Calculated properties

AM05 run on filled skutterudite LaRu4P12 finished: bulk modulus = 181 GPa [observed: bulk modulus 170 GPa (synchrotron powder XRD in diamond anvil cell to 10 GPa)]
DFT-PBE run on orthorhombic CsCu2I3 (Cmcm, No. 63) (remark: it relaxed far from the starting structure) finished: calculated band gap = 2.1 eV